DFT results

When Ag$_2$EuSi$_2$ (I4/mmm) is calculated with PET-OMat-S (machine-learned potential), the volume is 19.7 Å³ per atom. Experimentally, it has a volume of 19.37 Å³/atom (diffraction).
When BiIn$_4$P$_3$ (P$\bar{4}$3m) is calculated with PET-OMAD-S (machine-learned potential), the formation energy is -0.08 eV per atom.
When Ga$_2$Ni$_2$La (I4/mmm) is calculated with optPBE-vdW, the lowest optical phonon at the zone centre (negative if imaginary) is 43.41 cm⁻¹.
We ran PET-OMAD-S (machine-learned potential) on SrCa3Pt (Pm-3m) and found that its longitudinal speed of sound in a polycrystal is 3.822 km/s, its transverse speed of sound in a polycrystal is 2.133 km/s and its elastic Debye temperature is 214.3 K.
When Zn$_6$Se$_5$S (P31m) is calculated with optB86b-vdW+U, the hole mass (harmonic mean over directions) is 0.351 m_e.
When GaAl$_3$S$_4$Te$_2$ (Cm) is calculated with PET-OMAD-S (machine-learned potential), the formation energy is -0.78 eV per atom.
When BaZnOS (P63mc) is calculated with DFT-PBEsol, the lowest optical phonon at the zone centre (negative if imaginary) is 50.02 cm⁻¹, the mean electronic relative permittivity is 5.142, the long-wavelength refractive index (mean over directions) is 2.268 and the birefringence (extraordinary less ordinary index) is -0.237.
When BaPdTe (Cmcm) is calculated with DFT-r2SCAN, the lattice constant a is 4.727 Å, the lattice constant b is 8.185 Å, the lattice constant c is 9.127 Å, the density is 6.986 g/cm³, the mean distance to the nearest neighbour is 3.004 Å and the mean distance from Te to its 3 nearest neighbours is 2.729 Å.